According to DFT (PBE), Co2PBr (space group P-6m2, #187) has a unit-cell parameter a of 3.260 Å, a unit-cell parameter c of 6.296 Å, a ρ_calc of 6.557 g/cm^3, an average nearest-neighbor distance ⟨d_NN⟩ of 2.353 Å, a minimum distance from Br to its nearest neighbors of 2.702 Å and a maximum first-shell Br–neighbour separation r_max of 2.702 Å.

According to DFT (PBE), V4Ir7Si6 (space group Im-3m, #229) has a unit-cell parameter a of 7.871 Å.

At the PBE+U level, Mn2Sb2Al2O9 (space group Pbam, #55) shows a unit-cell parameter a of 7.709 Å, a unit cell dimension b of 8.439 Å and a unit-cell parameter c of 5.928 Å.

At the DFT (LDA) level, La2Co3Cu3 (space group Pmmm, #47) shows a unit-cell parameter a of 3.615 Å, a unit cell dimension b of 3.866 Å, a unit-cell parameter c of 8.307 Å, a ρ_calc of 9.231 g/cm^3, an average nearest-neighbor distance ⟨d_NN⟩ of 2.647 Å and a minimum distance from Co to its nearest neighbors of 2.640 Å.

At the DFT (PBEsol) level, TaWN2 (space group P3m1, #156) shows a unit-cell parameter a of 3.029 Å, a unit-cell parameter c of 6.169 Å, a ρ_calc of 13.31 g/cm^3 and an average nearest-neighbor distance ⟨d_NN⟩ of 1.965 Å.

According to DFT (PBE), M'-yttrium orthotantalate (space group P2/c, #13) (biaxially strained by -1.6% in the (001) plane) has a unit-cell parameter a of 5.066 Å, a unit cell dimension b of 5.451 Å, a unit-cell parameter c of 5.392 Å, a ρ_calc of 7.494 g/cm^3, an average nearest-neighbor distance ⟨d_NN⟩ of 1.986 Å and a minimum distance from Ta to its nearest neighbors of 1.879 Å. Measurements on YTaO4 (M' monoclinic, P2/c) find a density of 7.55 g/cm³ (lightly doped phosphor). Measurements on YTaO4 (P2/c) find a = 5.109, c = 5.296 Å (powder, synchrotron X-ray diffraction, on the paper's own axes).

According to DFT (PBE), ordered Ga0.5Al0.5N (space group P3m1, #156) has a unit-cell parameter a of 3.173 Å, a unit-cell parameter c of 5.146 Å, a ρ_calc of 4.615 g/cm^3, an average nearest-neighbor distance ⟨d_NN⟩ of 1.923 Å, a minimum distance from N to its nearest neighbors of 1.909 Å and a maximum first-shell N–neighbour separation r_max of 1.985 Å.

At the DFT (PBE) level, cadmium metastannate (CdSnO3) (space group R32, #155) (biaxially strained by +3% in the (11-20) plane) shows a unit-cell parameter a of 5.714 Å, a unit-cell parameter c of 15.02 Å, a ρ_calc of 6.758 g/cm^3, an average nearest-neighbor distance ⟨d_NN⟩ of 2.134 Å, a minimum distance from Cd to its nearest neighbors of 2.213 Å and a maximum first-shell Cd–neighbour separation r_max of 2.245 Å. In the lab, unstrained CdSnO3 (perovskite type, Pnma) shows a density of 7.615 g/cm³ (X-ray cell volume).